First-principles data

rigid-ion Morse (force field) run on SnSiO4 (space group F-43m, #216) finished: volume = 23 Å³/atom
DFT (PBEsol) run on PrMn2Ge2 (space group I4/mmm, #139) finished: volume = 17 Å³/atom
hybrid DFT (HSE06) run on Mg5S3Te2 (space group Immm, #71) finished: volume = 21 Å³/atom
MACE-MPA-0 (machine-learned potential) run on Na3LiMn2Br4Cl4 (space group Pm, #6) finished: volume = 27 Å³/atom
PET-OMAD-S (machine-learned potential) run on Ta2NbC3 (space group P-3m1) finished: volume = 11 Å³/atom
DFT (r2SCAN) run on scheelite-type CsTcO4 (space group I41/a, #88) finished: volume = 21 Å³/atom
DFT (r2SCAN) run on V2S3 (space group R-3c, #167) finished: volume = 16 Å³/atom
rev-vdW-DF2 run on HfTi2Te6 (space group P-31c, #163) finished: volume = 28 Å³/atom
DFT (r2SCAN) run on WNi4 (space group C2/m) finished: volume = 12 Å³/atom; vs expt.: WNi4 (I4/m): volume 11.67 Å³/atom (diffraction)
SevenNet-0 (machine-learned potential) run on V4NiGa (space group Cmmm) finished: volume = 13 Å³/atom
r²SCAN+D3(BJ) run on Po6Bi5AsSe3 (space group Cm) finished: volume = 33 Å³/atom
r²SCAN+D3(BJ)-ATM run on Rb2TiF5 (space group Immm, #71) finished: volume = 18 Å³/atom
SevenNet-0 (machine-learned potential) run on Ba3CaMg4Bi8 (space group I4mm, #107) finished: volume = 35 Å³/atom
DFT (r2SCAN) run on Pt3Te8 (space group R-3) finished: volume = 26 Å³/atom
hybrid DFT (HSE06) run on InGaO3 II finished: volume = 11 Å³/atom; vs expt.: volume 11.42 Å³/atom (diffraction)
hybrid DFT (HSE06) run on Rb3KThSe4 (space group P1, #1) finished: volume = 40 Å³/atom